CeNi2B2C(100) (I4/mmm) (3.6 Å slab) was studied in r2SCAN, where its computed energy band gap equals 0.00 eV. Measurements on bulk CeNi2B2C (I4/mmm) find a band gap of 0 eV (a metal, no gap).
A free-standing 2D crystal of 1T-HfSe2 (P-3m1) (3L) was studied in LDA, where its computed energy band gap equals 0.24 eV. Experimentally, bulk HfSe2 (1T octahedral layered, P-3m1) has a band gap of 1.13 eV.
Ti8C5 (R-3m) was studied in revTPSS, where its computed energy band gap equals 0.00 eV.
A sheet of Sb2Se2Te (R3m) (2 layers) was studied in HSE06, where its computed energy band gap equals 0.53 eV.
GaP (R-3m) was studied in PBE+D3, where its computed energy band gap equals 0.79 eV. Measurements on GaP (phase not stated) find a band gap of 2.24 eV (indirect, approximate).
A free-standing 2D crystal of WMoS4 was studied in HSEsol, where its computed energy band gap equals 2.28 eV.
Within HSE03, Na2ClBr(11-20) (R-3m) (10.4 Å slab) is found to have a computed energy band gap of 4.75 eV.
Within PBEsol0, AlGa2N3 (Fmm2) is found to have a computed energy band gap of 2.94 eV. In experiments on AlGa2N3 (alloy, P63mc), the band gap is 4.09 eV (film, photoluminescence peak).